HSE06+D3(BJ) predicts that rhombohedral SeTe₂ (space group R3m) (-1.2% biaxial strain in the (0001) plane) has a calculated smallest valence-to-conduction band gap at the same k-point of 1.018 eV.
DD-RSH-CAM gives monoclinic AlTaO₄ (aluminum tantalum oxide) (space group P2/c) (on the lattice of AlVO4) a calculated smallest valence-to-conduction band gap at the same k-point of 6.928 eV.
GW (G0W0@r2SCAN) gives triclinic Ag₄S₅Se₃Si₂Zn₂ (space group P1) a calculated smallest valence-to-conduction band gap at the same k-point of 2.652 eV.
DFT-HSE06 gives tetragonal AgHg₂AlTe₄ (silver mercury aluminum telluride) (space group I-42m) (at 6 GPa) a calculated smallest valence-to-conduction band gap at the same k-point of 1.293 eV.
LAK predicts that rutile HfO₂ (-2% biaxial strain in the (001) plane) has a calculated smallest valence-to-conduction band gap at the same k-point of 4.704 eV. As measured, unstrained HfO2 (phase not stated) has a smallest direct gap of 5.9 eV.
DFT-HSE06 gives rhombohedral ordered Mg₀.₄Cd₀.₆S (space group R-3m) (on the lattice of Mg2Pb3S5) a calculated smallest valence-to-conduction band gap at the same k-point of 1.768 eV.
DD-RSH-CAM gives Bi2O2Se (space group I4/mmm) (+1.5% uniaxial strain along [001]) a calculated smallest valence-to-conduction band gap at the same k-point of 2.157 eV.
HISS predicts that AuCuIn2Te4 (space group I-42m) has a calculated smallest valence-to-conduction band gap at the same k-point of 0.808 eV and a direction-averaged hole mass mh (harmonic mean) of 0.167 m₀.
r2SCAN+D3(BJ) predicts that trigonal LiAlSe₂ (lithium aluminum selenide) (space group P-3m1) has a calculated smallest valence-to-conduction band gap at the same k-point of 3.067 eV. In the lab, LiAlSe2 (Pna21) shows a band gap of 3.6 eV (powder, optical band gap).
r2SCAN+rVV10 gives rhombohedral SSeW (space group R3m) a calculated smallest valence-to-conduction band gap at the same k-point of 1.846 eV. When SSeW (alloy, P63/mmc) is measured, the optical gap is 1.77 eV (1 layer, micro-photoluminescence peak).
DFT-HSE06 predicts that cubic Al₄N₃P (space group P-43m) (at 12 GPa) has a calculated smallest valence-to-conduction band gap at the same k-point of 0.624 eV.
r2SCAN50 predicts that monoclinic Cd₂ZnO₃ (cadmium zinc oxide) (space group Cc) (at 10 GPa) has a calculated smallest valence-to-conduction band gap at the same k-point of 6.451 eV.